DFT results

SnGa<sub>2</sub>Ti<sub>2</sub>Ge (space group P4mm)
functional: PBEsol
density of states within about 0.4 eV of the Fermi level: 0.576 states/eV per atom

EuSe (space group Fm-3m)
functional: PBEsol
volume: 26.5 Å³ per atom
experiment: volume = 29.66 Å³/atom (diffraction)

AlCuAg (space group I4mm)
functional: EAM (force field)
elastic constant C11: 81.56 GPa
elastic constant C12: 103.2 GPa
elastic constant C13: 94.02 GPa
elastic constant C33: 147.4 GPa
elastic constant C44: 37.00 GPa

Al<sub>4</sub>CuRu (space group I422)
functional: optB88-vdW
density of states within about 0.4 eV of the Fermi level: 0.490 states/eV per atom

(010) ordered ZrSi<sub>0.5</sub>Ge<sub>0.5</sub> surface (space group Pmn2<sub>1</sub>), 7.0 Å thick film
functional: PBEsol
remark: doubtful
density of states within about 0.2 eV of the Fermi level: 0.497 states/eV per atom

Co<sub>3</sub>Li<sub>4</sub>OF<sub>8</sub> (space group Cm), neutral vacant Li site (Va<sub>Li</sub>) (site 4 of 4), 48-atom simulation cell
functional: PBEsol
remark: doubtful: the moment doesn't fit the electron count, so bands are partly filled on this k-mesh
net spin moment of the cell: 27.33 μB
largest spin moment on one atom: 2.570 μB

K<sub>6</sub>CSe (space group C2/m)
functional: PBE+D3(BJ)
density of states within about 0.4 eV of the Fermi level: 0.638 states/eV per atom

(11-20) Ge<sub>5</sub>Si<sub>2</sub>C surface (space group P3m1), 7.5 Å thick film
functional: PET-OMAD-S (machine-learned potential)
surface energy: 0.91 J/m²